Simulation summary

LaSi$_{2}$TaO$_{8}$ (space group I-4)
functional: HSE06@PBE
theoretical min. direct gap: 5.101 eV

LiGaS2 (space group P3m1)
functional: DFT (LDA)
theoretical min. direct gap: 0.645 eV
observed: LiGaS2 (orthorhombic Pna21): band gap = 4.15 eV (single crystal, optical absorption)

MgCd$_{2}$ZnO$_{4}$ (space group Pm)
functional: DFT (PBEsol)
theoretical min. direct gap: 0.490 eV

HfNbO₄ (space group P2₁/c)
functional: DFT (PBE)
cell volume per atom: 12 Å³ per atom